First-principles data

At the r²SCAN-L level, trigonal AlSiO3 (P-31m, #162) shows a calculated band gap E_g of 5.62 eV.

According to HSE06, monoclinic Ni6Mn5Fe (C2/m, #12) (remark: doubtful: it relaxed to a cell whose proportions differ from the given one's by over 8%) has a calculated band gap E_g of 0.00 eV.

According to HSE06+D3(BJ), CdI2-type silicon disulfide has a calculated band gap E_g of 2.24 eV.

At the mBJ level, triclinic K2Sb2SSe3 (P1, #1) (at 8 GPa) shows a calculated band gap E_g of 0.93 eV.

At the vdW-DF-cx level, Ru4NiAl5 (C2/m) shows a calculated band gap E_g of 0.00 eV.

At the HSE06 level, monoclinic Au3GaSbBi (P21/m, #11) (on the lattice of Au3InSbBi) shows a calculated band gap E_g of 0.00 eV.

At the HSE06 level, trigonal PtTl2F6 (P-3m1, #164) shows a calculated band gap E_g of 3.87 eV.

At the mBJ level, rhombohedral ordered Si0.2Ge0.8 (R-3m, #166) shows a calculated band gap E_g of 0.96 eV. As measured, Si0.2Ge0.8 (diamond, random alloy, Fd-3m) has a band gap of 0.85 eV (300 K).

According to r²SCAN+D3(BJ), monoclinic NbSn2Se6 (C2/m, #12) (on the lattice of NbSn2S6) has a calculated band gap E_g of 0.00 eV.

According to N12, monoclinic SnGe5S3Te3 (Cm, #8) (remark: doubtful: the gap is so narrow that the bands may be crossed or inverted) has a calculated band gap E_g of 0.14 eV.

At the HSE12s level, tetragonal Li8Hg (I4/mmm, #139) shows a calculated band gap E_g of 0.00 eV.

At the HSE06 level, β-tin monoselenide (+3% biaxial strain in the (001) plane) shows a calculated band gap E_g of 0.45 eV. Measurements on SnSe (Pnma) find a band gap of 0.92 eV (single crystal, grown by chemical vapour transport).

According to DD-r²SCANH, rhombohedral Ba2SrUO6 (R-3, #148) has a calculated band gap E_g of 5.22 eV.

At the LDA level, tetragonal STO (I4/mcm, #140) (-1% biaxial strain in the (001) plane) shows a calculated band gap E_g of 1.99 eV. As measured, unstrained SrTiO3 (perovskite, I4/mcm) has a band gap of 3.26 eV (single crystal, 3 K, optical absorption).

At the HSE06 level, tetragonal Au8In (I4/mmm, #139) shows a calculated band gap E_g of 0.00 eV.

According to DD-r²SCANH, rhombohedral Rb2InBiCl6 (R3, #146) (on the lattice of K2InBiCl6) has a calculated band gap E_g of 3.52 eV.